We ran DFT (r2SCAN) on Mg4Ag3 (I4/mmm) and found that its compression modulus is 63 GPa.
When Y4Ni3Al (Pmm2) is calculated with DFT (r2SCAN), the calculated density is 5.46 g/cm³, the decomposition energy (negative if stable) is 58 meV/atom, the cohesive energy of the solid is 4.62 eV per atom and the electronic density of states at the Fermi level N(E_F) is 0.65 per eV per atom.
We ran HSEsol on ordered Mg0.25Zn0.75Se (I-42m) and found that its calculated direct band gap is 2.62 eV, its calculated band gap with SOC is 2.48 eV, its calculated density is 4.80 g/cm³ and its decomposition energy (negative if stable) is 17 meV/atom.
When Ba2Bi2O2Te3 (C2/m) is calculated with r2SCANh, the static dielectric constant is 46.4.
We ran full matrix elements in PBEsol, on HSE06's bands on zinc-blende BeS (F-43m) and found that its full-matrix-element hole mobility is 140 cm² V⁻¹ s⁻¹.
We ran phonons at Γ and the response to a field (r2SCAN) on stannite Cu2ZnGeS4 (I-42m) (temperature: 300, bands: hse06, carriers: electrons, doping: 19) and found that its low-frequency dielectric constant used as input to AMSET is 10.4 and its effective POP energy is 36 meV.
When Fe9Ti7O24 (P1) is calculated with r2SCAN+U, with HSE06's ε∞, the static dielectric constant is 22.3.
When a Zr3In(0001) slab (P63/mmc) is calculated with DFT (r2SCAN), the E_surf is 1.66 J m⁻².
When Mg2NbN3 (C2/c) is calculated with AMSET without the carriers' screening of phonons (r2SCAN's bands fitted to HSE06's, with spin-orbit coupling), the hole mobility at 600 K (AMSET) is 13 cm² V⁻¹ s⁻¹, the (S²σ)_max for hole doping (AMSET, T = 600 K) is 2.8 μW/(cm K²), the Seebeck coefficient calculated with AMSET at 600 K and a hole concentration of 10¹⁹ cm⁻³ is 301 uV/K, the figure of merit zT at 600 K and optimal hole doping, using an assumed value of κ_l is 0.15, the second-best-axis μ_p at 600 K computed with AMSET is 13 cm² V⁻¹ s⁻¹ and the inverse hole lifetime due to polar phonons in the impurity-free crystal at 600 K is 182.6 per ps.
When InSb2Te (P4/mmm) is calculated with DFT-LDA, the compression modulus is 60 GPa.
Experiment gives Tl2MnSnTe4 (I-42m) a volume of 31.72 Å³/atom (175 K, diffraction). When Tl2MnSnTe4 (I-42m) is calculated with r2SCAN+rVV10, the atomic volume is 32.1 A^3/atom.
Experiment gives Si3N4 (phase not stated) a mean surface energy of 1.8 J/m² (powder, clean, not oxidised). We ran DFT (r2SCAN) on an alpha-Si3N4(10-12) slab (P31c) and found that its E_surf is 2.94 J m⁻².